Simulation summary

L12 PdCu3 (space group Pm-3m) by GGA-PBEsol → frequency of the highest optical mode at Γ in the computed cell 263.3 cm-1, ν$_{VRH}$ 0.350, v$_L$ (polycrystal) 5.028 km s⁻¹, S-wave velocity of the polycrystalline material 2.414 km s⁻¹, θ$_D$ from the mean sound velocity 350.8 K; vs experimental value: PdCu3 (Fm-3m): Debye temperature 323 K (calorimetric, disordered)
AlGa3P4 (space group P-43m) by GGA-PBEsol → frequency of the highest optical mode at Γ in the computed cell 430.1 cm-1, AlP–GaP mixing energy (F-43m endmembers as reference) 3.193 meV/atom
MgS (space group F-43m) by GGA-PBEsol → frequency of the highest optical mode at Γ in the computed cell 340.9 cm-1
PtCu3 (space group Pm-3m) by GGA-PBEsol → frequency of the highest optical mode at Γ in the computed cell 254.9 cm-1, ν$_{VRH}$ 0.354, v$_L$ (polycrystal) 4.668 km s⁻¹, S-wave velocity of the polycrystalline material 2.216 km s⁻¹, θ$_D$ from the mean sound velocity 321.1 K
GaBP2 (space group P-4m2) by GGA-PBEsol → frequency of the highest optical mode at Γ in the computed cell 675.3 cm-1
Cl7 F1 Sr4 (space group P-43m, cubic) by DFT-LDA → frequency of the highest optical mode at Γ in the computed cell 229.1 cm-1
face-centered cubic metallic lithium by GGA-PBE → frequency of the highest optical mode at Γ in the computed cell 344.4 cm-1, ν$_{VRH}$ 0.319; vs experimental value: Li (phase not stated): Poisson's ratio 0.359 (83 K)
rock-salt TiN (space group Fm-3m) by GGA-PBEsol → frequency of the highest optical mode at Γ in the computed cell 559.7 cm-1, ν$_{VRH}$ 0.241, v$_L$ (polycrystal) 9.982 km s⁻¹, S-wave velocity of the polycrystalline material 5.832 km s⁻¹, θ$_D$ from the mean sound velocity 915.5 K; vs experimental value: Poisson's ratio 0.19 (cubic), longitudinal speed of sound 9.4 km/s (Brillouin scattering), transverse speed of sound 5.72 km/s (Brillouin scattering), Debye temperature 650 K
ordered Hf$_{0.75}$Zr$_{0.25}$NiSn (space group P-43m, cubic) by DFT-LDA → frequency of the highest optical mode at Γ in the computed cell 245.1 cm-1, HfNiSn–ZrNiSn mixing energy (F-43m endmembers as reference) -0.014 meV/atom
wolfram by GGA-PBEsol → frequency of the highest optical mode at Γ in the computed cell 182.2 cm-1, ν$_{VRH}$ 0.292, v$_L$ (polycrystal) 5.261 km s⁻¹, S-wave velocity of the polycrystalline material 2.849 km s⁻¹, θ$_D$ from the mean sound velocity 378.3 K; vs experimental value: Poisson's ratio 0.28 (bcc), longitudinal speed of sound 5180 m/s, or 5.18 km/s (298 K, annealed), transverse speed of sound 2.89 km/s (ultrasonic), Debye temperature 400 K (compiled low-temperature limit)
ZrNb3C4 (space group Pm-3m) by GGA-PBEsol → frequency of the highest optical mode at Γ in the computed cell 652.0 cm-1
ordered SnSb$_{0.25}$As$_{0.75}$ (space group Pm-3m, cubic) by GGA-PBE → frequency of the highest optical mode at Γ in the computed cell 152.9 cm-1
Ba2 Cl3 F1 (space group Pn-3m, cubic) by DFT-LDA → frequency of the highest optical mode at Γ in the computed cell 217.6 cm-1
AuCu3-type YSn3 (space group Pm-3m) by GGA-PBEsol → frequency of the highest optical mode at Γ in the computed cell 153.7 cm-1, ν$_{VRH}$ 0.352, v$_L$ (polycrystal) 3.566 km s⁻¹, S-wave velocity of the polycrystalline material 1.704 km s⁻¹, θ$_D$ from the mean sound velocity 195.0 K; vs experimental value: Debye temperature 210 K (calorimetric)
Ca2 O1 S1 (space group P4/mmm, tetragonal) by GGA-PBEsol → frequency of the highest optical mode at Γ in the computed cell 367.7 cm-1
L12 Pd$_3$Au by GGA-PBEsol → frequency of the highest optical mode at Γ in the computed cell 209.1 cm-1, mixing enthalpy (reference states: Pd and Au, both in space group Fm-3m) -47.21 meV/atom